NbAgCu₄ (F-43m) by HSEsol -> cell volume per atom 13 Å3/atom
lithium niobite (P6₃/mmc), +1.6% biaxial strain in the (11-20) plane by DFT (LDA) -> calculated energy band gap 1.5 eV
calcium indium oxide (Cmcm), +1.5% biaxial strain in the (100) plane by hybrid DFT (HSE06) (remark: without LO-TO splitting) -> highest-frequency Γ mode without LO–TO splitting 612 1/cm
ordered Mg₀.₄Zn₀.₆O (Imm2) by RS-DDH -> calculated energy band gap 4.1 eV; vs lab value: Mg0.4Zn0.6O (alloy, wurtzite, P63mc): optical gap 4.35 eV (film, 298 K, approximate, excitonic absorption edge, barrier layers, optical transmittance)
β1-Mg₃Nd by SevenNet-0 (machine-learned potential) -> cell volume per atom 25 Å3/atom; vs lab value: volume 25.23 Å³/atom (diffraction)
zinc silicon nitride (I-42d) by SevenNet-0 (machine-learned potential) -> cell volume per atom 11 Å3/atom
Ca₂PtGaO₆ (R-3), at 8 GPa by r²SCAN-L -> density of states within about 0.2 eV of the Fermi energy 0.520 states/eV per atom
ordered Sr₃Si₀.₅Ge₀.₅O (Imm2) by MACE-MPA-0+D3(BJ) (machine-learned potential) -> Hill-averaged shear modulus G_H 28.57 GPa, isotropic Young's modulus in the Voigt–Reuss–Hill (VRH) scheme 73.29 GPa, highest Gamma-point phonon wavenumber of the calculated cell 334.2 1/cm, Sr₃SiO–Sr₃GeO mixing energy (Imma endmembers as reference) -3.195 meV atom⁻¹, ν_H 0.283, longitudinal wave velocity of the polycrystalline aggregate 4.626 km/s
Al₇P₂N₃Sb₂ (R3m) by PET-MAD-S 1.6 (machine-learned potential) (remark: without LO-TO splitting) -> highest-frequency Γ mode without LO–TO splitting 784 1/cm
Ga₃BN₂P₂ (P-4m2) by PET-OMAD-S (machine-learned potential) (remark: without LO-TO splitting) -> highest-frequency Γ mode without LO–TO splitting 703 1/cm
ordered Mg₀.₅Hg₀.₅Te (C2/m) by WC (remark: doubtful: it includes the strain energy of another functional's geometry) -> ΔH_f -0.4 eV/atom
ordered AlP₀.₅Sb₀.₅ (Pmc2₁) by hybrid DFT (HSE06) -> cell volume per atom 25 Å3/atom
Sr2Y2NaAgSe6 (Amm2) by DFT-PBEsol -> static relative permittivity 18
Rh3Pd3Zn3InGa2 (Cmm2) by DFT (r2SCAN) -> cell volume per atom 14 Å3/atom
Ag₂SiSe₃ (Cmc2₁) by r²SCAN+D4 -> calculated energy band gap 1.0 eV
MgScIrPt (F-43m) by hybrid DFT (HSE06) (remark: doubtful) -> density of states within about 0.2 eV of the Fermi energy 0.211 states/eV per atom